Simulation summary

DFT-PBE gives the (110) surface of L10 FeNi (space group No. 123) (5.3 Å film) a surface energy of 2.34 J/m2.
DFT (LDA) predicts that SnHfO₄ (space group No. 65) has a formation energy of -2.93 eV/atom.
HSEsol predicts that a 2D sheet of PbICl (remark: doubtful) has an ionization energy of 7.25 eV.
SevenNet-l3i5 (machine-learned potential) predicts that RuGeO₄ (space group No. 65) (remark: without LO-TO splitting) has a highest zone-center phonon frequency of 699 cm-1.
DFT-PBEsol predicts that TlScSe₂ (space group No. 166) has a volume of 25.0 Å³/atom.
DFT-PBE predicts that the (001) surface of reidite (ZrSiO₄) (space group No. 88) (7.8 Å film) has an electron affinity of 3.18 eV.
DFT-PBEsol gives Ir₃Li (space group No. 44) a lattice constant a of 2.665 Å, a lattice constant b of 8.681 Å, a lattice constant c of 4.656 Å, a density of 17.99 g/cm³, a mean distance to the nearest neighbour of 2.588 Å and a shortest distance between two atoms of 2.577 Å. Measurements on it find a = 2.673, b = 8.695, c = 4.67 Å (diffraction, on the paper's own axes).
DFT-r2SCAN gives GeCSi₆ (space group No. 8) a density of 2.977 g/cm³, a mean distance to the nearest neighbour of 2.149 Å, a lattice constant a of 12.22 Å, a lattice constant b of 3.659 Å, a lattice constant c of 6.418 Å and a β of the conventional cell of 100.1 °.
vdW-DF-cx gives the (100) surface of PdPtSi₂ (space group No. 31) (3.6 Å film) a density of states within about 0.4 eV of the Fermi level of 0.576 states/eV per atom.
SCAN gives a neutral Hf vacancy in Ti₃HfC₂N₂ (space group No. 25) (32-atom cell) a density of states within about 0.4 eV of the Fermi level of 0.198 states/eV per atom.
DFT-PBE gives the (11-20) surface of Ga₂NAs (space group No. 156) (7.3 Å film) an electron affinity of 4.42 eV.
rVV10 predicts that the (110) surface of rock-salt AlAs (space group No. 225) (13.0 Å film) (remark: doubtful: it includes the strain energy of another functional's geometry) has a surface energy of 0.71 J/m2.
optB88-vdW predicts that the (010) surface of ordered TiSi₀.₅Ge₀.₅ (space group No. 187) (7.0 Å film) has a density of states within about 0.2 eV of the Fermi level of 1.054 states/eV per atom.
DFT-PBEsol gives NiAs-type CrTe a volume of 21.3 Å³/atom. When it is measured, the volume is 21.31 Å³/atom (diffraction).
DFT-PBEsol predicts that the (110) surface of TaAlO₄ (space group No. 109) (9.2 Å film) has an electron affinity of 4.99 eV.
DFT-PBEsol gives Mg₂SiO₄ (space group No. 55) a lattice constant a of 5.005 Å, a lattice constant b of 8.781 Å, a lattice constant c of 2.815 Å, a density of 3.777 g/cm³, a mean distance to the nearest neighbour of 1.869 Å and a shortest distance between two atoms of 1.758 Å. Experimentally, Mg2SiO4 (forsterite, Pnma) has a density of 3.2 g/cm³.
DFT-PBEsol predicts that a neutral S vacancy (next to 4 Sc and 1 V) in VScSi₂S₂ (space group No. 99) (24-atom cell, from the pure elements) (remark: doubtful: it includes the strain energy of another functional's geometry) has a formation energy of 3.05 eV.
PET-MAD-S 1.6 (machine-learned potential) gives a neutral S vacancy in LiNbSO (space group Pmm2) (32-atom cell, from the pure elements) a formation energy of 1.99 eV.
SevenNet-l3i5 (machine-learned potential) predicts that Si-site P in beta-SiC (1 in 27) has a substitution energy of 0.68 eV.
DFT-PBE predicts that the (0001) surface of AlCo₂Si₂ (space group No. 164) (4.6 Å film) has a work function of 5.10 eV.
DFT-r2SCAN gives the (001) surface of alpha-CrSr₂O₄ (6.3 Å film) a work function of 2.94 eV.
revPBE gives BiTaK₂O₆ (space group No. 225) (remark: doubtful: it includes the strain energy of another functional's geometry) an energy of mixing from KTaO3 and KBiO3 in the Pm-3m structure of 10.25 meV/atom.
DFT-PBE predicts that a neutral W vacancy in TiWN₂ (space group No. 164) (36-atom cell) has a density of states within about 0.4 eV of the Fermi level of 0.365 states/eV per atom.
PW91 predicts that Zn₂Cd₂Se₃S (space group No. 42) has a hole mass (harmonic mean over directions) of 0.219 m_e.